DFT results

SnSiF6 [R-3m] by HSE06+D3 -> theoretical band gap 6.46 eV
Hf₃Be₂C₄ [C2/c] by DFT (r2SCAN) -> theoretical band gap 0.00 eV
TaIrSi [Pnma], no spin by hybrid DFT (HSE06) -> theoretical band gap 0.00 eV
Ba₂YbAl₂O₆ [R-3m] by hybrid DFT (HSE06) -> theoretical band gap 0.86 eV
Co₃Ga₄ [Im-3m] by DFT (r2SCAN) -> theoretical band gap 0.00 eV
CaMnSiS4 [Cmcm] by DFT (r2SCAN) -> theoretical band gap 2.10 eV
Ca₃MgTa₂N₆ [C2/m] by HSEsol -> theoretical band gap 1.72 eV
SrTmInO₄ [Pmc2₁] by DFT (r2SCAN) (remark: 4f levels left out) -> theoretical band gap 3.58 eV
Ca₂Au₅Zn₅ [Pmmm] by DFT (r2SCAN) -> theoretical band gap 0.00 eV
LiMg₂Be₈AlN₈ [C2/m] by hybrid DFT (HSE06) -> theoretical band gap 5.46 eV
chalcopyrite-type CuPN₂ by DD-r2SCANH with spin-orbit coupling -> theoretical band gap 3.53 eV
Ca2HfO4 [Pbam] by DFT (r2SCAN) -> theoretical band gap 4.37 eV
zinc silicate phase III by r2SCAN+rVV10 -> theoretical band gap 3.34 eV [experiment: Zn2SiO4 (willemite, R-3): band gap 5.4 eV]
LiAgCdSnSe₄ [I-4] by DFT (r2SCAN) -> theoretical band gap 1.15 eV
RbNaSnSbBr [R3m] by HSE06+D3 -> theoretical band gap 1.71 eV
PtSnS₄ [R-3m] by TASK -> theoretical band gap 1.59 eV
RbAsP₂O₇ [C2] by hybrid DFT (HSE06) -> theoretical band gap 6.24 eV
InSb2S4Cl [C2/m] by hybrid DFT (HSE06) -> theoretical band gap 2.20 eV [experiment: band gap 1.8 eV (UV-vis diffuse reflectance)]
SrZrTeO6 [P312] by hybrid DFT (HSE06) -> theoretical band gap 4.65 eV
Cs₄TlZr₇Ti₄Nb₇O₄₂ [P1] by r2SCANh -> theoretical band gap 4.63 eV
MgPdCu₃Bi [R3m] by DFT (r2SCAN) -> theoretical band gap 0.00 eV
NiPdRh2O6 [R3] by r2SCAN+U -> theoretical band gap 1.06 eV
orthorhombic gallium(III) selenide [Imm2] by HSE06+D3 -> theoretical band gap 1.67 eV [experiment: Ga2Se3 (phase not stated): band gap 1.9 eV]
Cs₂I₄O₁₁ [P2₁] by hybrid DFT (HSE06) -> theoretical band gap 4.48 eV
SrLa₂Se₄ [I-42d] by hybrid DFT (HSE06) -> theoretical band gap 2.65 eV
Ta2MoO6 [P42/mnm] by hybrid DFT (HSE06) -> theoretical band gap 1.25 eV
chalcopyrite silver indium telluride by r2SCAN+rVV10 -> theoretical band gap 0.56 eV [experiment: band gap 1.04 eV]
BiSnTe₄ [P-3m1] by hybrid DFT (HSE06) (remark: without spin-orbit coupling) -> theoretical band gap 0.46 eV
Fe₂RuTe₆ [P-31m] by hybrid DFT (HSE06) -> theoretical band gap 0.64 eV
Hg2TeI2 [P212121] by r2SCAN+rVV10 -> theoretical band gap 1.78 eV
LiLuF4 [I41/a] by hybrid DFT (HSE06) -> theoretical band gap 10.07 eV [experiment: band gap 11.0 eV (scheelite)]
Cs₂Hf₃Ge₃WO₁₆ [Cm] by r2SCANh -> theoretical band gap 4.76 eV